At the PET-OMat-S (machine-learned potential) level, monoclinic GeSi5 (space group P2/c) shows a volume of 20.9 A^3/atom.
According to MACE-MPA-0 (machine-learned potential), orthorhombic SrHfSe3 (strontium hafnium selenide) (space group Cmcm) has a volume of 27.2 A^3/atom.
According to r²SCAN, A15 trivanadium silicide (space group Pm-3n) (-1.5% uniaxial strain along [111]) has a volume of 12.8 A^3/atom. Experimentally, unstrained V3Si (Pm-3n) has a volume of 13.03 Å³/atom (diffraction).
At the vdW-DF-C09 level, rhombohedral potassium silver sulfide KAg3S2 (space group R-3m) shows a volume of 22.3 A^3/atom.
At the SevenNet-l3i5+D3(BJ) (machine-learned potential) level, ZnGa2GeO6 (space group P-3m1) shows a volume of 11.4 A^3/atom.
According to PET-OMAD-S (machine-learned potential), monoclinic Zn2AgCu3Si2Te8 (space group C2) has a volume of 26.9 A^3/atom.
At the HSE06 level, tetragonal CdLi2SiTe4 (space group I-42m) shows a volume of 30.5 A^3/atom.
According to r²SCAN+D3(BJ), monoclinic C6H4BrNO (space group P2_1/c) (at 2 GPa) has a volume of 10.5 A^3/atom. When C6H4BrNO (P21/c) at ambient pressure is measured, the volume is 12.52 Å³/atom (290 K, diffraction).
According to PBEsol, rhombohedral silver copper bromide Ag3CuBr8 (space group R-3m) (at 1 GPa) has a volume of 23.8 A^3/atom.
According to PBEsol, rhombohedral BeCd7SeTe7 (space group R3m) has a volume of 31.9 A^3/atom.
At the PBEsol level, Ga4S4SeTe (space group C2/m) shows a volume of 19.2 A^3/atom.
At the PBEsol level, trigonal Ga2In4P5As (space group P3m1) (+4.5% uniaxial strain along [1-100]) shows a volume of 24.6 A^3/atom.
At the PBEsol level, TaNb2W4Cu (space group R-3m) shows a volume of 15.9 A^3/atom.
At the HSE06 level, CuInTe2 (space group Pmn21) (+1.5% biaxial strain in the (001) plane) shows a volume of 31.0 A^3/atom. When unstrained CuInTe2 (I-42d) is measured, the volume is 29.33 Å³/atom (diffraction).
At the r²SCAN level, Al3B2As4Sb (space group Cm) shows a volume of 20.0 A^3/atom.
At the r²SCAN level, MnNbCo4 (space group F-43m) shows a volume of 12.4 A^3/atom.
According to BLYP, AlB2-type titanium diboride (space group P6/mmm) (+3.6% uniaxial strain along [11-20]) has a volume of 9.0 A^3/atom. In the lab, unstrained TiB2 (P6/mmm) shows a volume of 8.55 Å³/atom (diffraction).
At the optPBE-vdW level, rhombohedral Hf2NbMn3 intermetallic (space group R-3m) shows a volume of 15.7 A^3/atom.
At the rVV10 level, triclinic C18H14O2S2 (space group P-1) shows a volume of 10.2 A^3/atom. When it is measured, the volume is 10.94 Å³/atom (293 K, diffraction).
At the MACE-MPA-0 (machine-learned potential) level, rhombohedral Hf4C3O (space group R-3m) shows a volume of 12.4 A^3/atom.
At the PBEsol level, rhombohedral ZrTiV3Ni intermetallic (space group R3m) shows a volume of 14.6 A^3/atom.
According to r²SCAN+D3(BJ), trigonal SiP2O6F2 (space group P-3) has a volume of 11.2 A^3/atom.
At the r²SCAN level, triclinic hafnium zirconium oxide HfZr3O8 (space group P1) (+0.75% biaxial strain in the (001) plane) shows a volume of 11.4 A^3/atom.
According to PET-MAD-S 1.6 (machine-learned potential), ZrNbIr10 (space group C2/m) has a volume of 14.9 A^3/atom.
At the LDA level, hexagonal HfS (hafnium monosulfide) (space group P6_3/mmc) shows a volume of 16.2 A^3/atom.
According to PBEsol, MoWPt4 (space group C2/m) (-1.6% biaxial strain in the (100) plane) has a volume of 14.6 A^3/atom.
According to PBEsol, orthorhombic MoZr2Ge2Si4 (space group C222) has a volume of 15.6 A^3/atom.
At the HSE06 level, Li2In2SiS6 (space group Cc) shows a volume of 22.5 A^3/atom. Measurements on it find a volume of 21.87 Å³/atom (296 K, diffraction).
At the PBEsol level, monoclinic Hf5Zr3Pt2Cu2 intermetallic (space group Cm) (at 4.5 GPa) shows a volume of 18.3 A^3/atom.
At the HSE06 level, zircon-type lutetium vanadate shows a volume of 12.9 A^3/atom. In the lab, it shows a volume of 12.80 Å³/atom (298 K, diffraction).
At the r²SCAN level, triclinic CdCu2GeS2Te2 (space group P1) shows a volume of 24.0 A^3/atom.
At the PBEsol level, tetragonal scandium titanium zinc nitride Sc2TiZnN (space group P4/mmm) (-3% uniaxial strain along [001]) shows a volume of 15.1 A^3/atom.